[HSE] InSb2Se (Pm): calculated band gap including spin-orbit coupling = 0.00 eV
[r²SCAN] Ba6Pt2AgAu (R3, No. 146): calculated band gap including spin-orbit coupling = 0.00 eV
[r2SCAN+rVV10] MgTi4Te8 (R-3m, No. 166): calculated band gap including spin-orbit coupling = 0.00 eV
[r²SCAN] Au3ZnGa2 (Pmmn): calculated band gap including spin-orbit coupling = 0.00 eV
[r²SCAN] Ta2NbAl (P4/mmm): calculated band gap including spin-orbit coupling = 0.00 eV
[HSE] Sr4Te3 (R-3m, No. 166): calculated band gap including spin-orbit coupling = 0.00 eV
[r²SCAN] Sc6PTe3S2 (C2/m): calculated band gap including spin-orbit coupling = 0.00 eV
[r2SCAN+rVV10] LaAu3Te3 (R-3, No. 148): calculated band gap including spin-orbit coupling = 0.00 eV
[r2SCAN+rVV10] Ce3Pd3Bi4 (I-43d, No. 220): calculated band gap including spin-orbit coupling = 0.00 eV
[r²SCAN] Am2Ru2O7 (Fd-3m, No. 227): calculated band gap including spin-orbit coupling = 0.00 eV
[r2SCAN+rVV10] BaScMgBi2 (I-4m2, No. 119): calculated band gap including spin-orbit coupling = 0.00 eV
[r²SCAN] Pd5HgAs (P4/mmm): calculated band gap including spin-orbit coupling = 0.00 eV
[r²SCAN] Pt2Sb (Cmc21, No. 36): calculated band gap including spin-orbit coupling = 0.00 eV
[HSE] CaZrSb2 (R3m): calculated band gap including spin-orbit coupling = 0.00 eV
[r2SCAN+rVV10] NiSnTe4 (P2/m, No. 10): calculated band gap including spin-orbit coupling = 0.00 eV
[r²SCAN] Tl2CdRuO6 (R3, No. 146): calculated band gap including spin-orbit coupling = 0.00 eV
[r²SCAN] ZrTa2Rh (P4mm, No. 99): calculated band gap including spin-orbit coupling = 0.00 eV
[HSE] AgAuTe2 (Immm, No. 71): calculated band gap including spin-orbit coupling = 0.00 eV
[r²SCAN] Co2HfGe (Fm-3m, No. 225): calculated band gap including spin-orbit coupling = 0.00 eV
[r²SCAN] CaPdSn4 (Cmmm): calculated band gap including spin-orbit coupling = 0.00 eV
[r²SCAN] Sc3IrGa2AlGe2 (Amm2, No. 38): calculated band gap including spin-orbit coupling = 0.00 eV
[HSE] Pd2SbO6 (P42/mnm, No. 136): calculated band gap including spin-orbit coupling = 0.00 eV
[r²SCAN] Zr5Pt3 (P63/mcm, No. 193): calculated band gap including spin-orbit coupling = 0.00 eV [experiment: band gap = 0 eV (a metal, no gap)]
[r²SCAN] ScNi4Bi (F-43m, No. 216): calculated band gap including spin-orbit coupling = 0.00 eV
[r²SCAN] WFeB2 (Pnma): calculated band gap including spin-orbit coupling = 0.00 eV
[r²SCAN] La2Ni3IrGe4 (P4mm, No. 99): calculated band gap including spin-orbit coupling = 0.00 eV
[r2SCAN+rVV10] KLaAu2Sb2 (P-3m1, No. 164): calculated band gap including spin-orbit coupling = 0.00 eV
[r²SCAN] La5GaSn2 (I4/mcm, No. 140): calculated band gap including spin-orbit coupling = 0.00 eV
[r2SCAN+rVV10] Rb3PaPu2Te6 (C2/m, No. 12): calculated band gap including spin-orbit coupling = 0.00 eV
[r²SCAN] Eu4Ir8As7 (P21/m): calculated band gap including spin-orbit coupling = 0.00 eV
[r²SCAN] Hf6Co2Pt (Immm, No. 71): calculated band gap including spin-orbit coupling = 0.00 eV
[r²SCAN] Y2Pt4P3 (I-4m2, No. 119): calculated band gap including spin-orbit coupling = 0.00 eV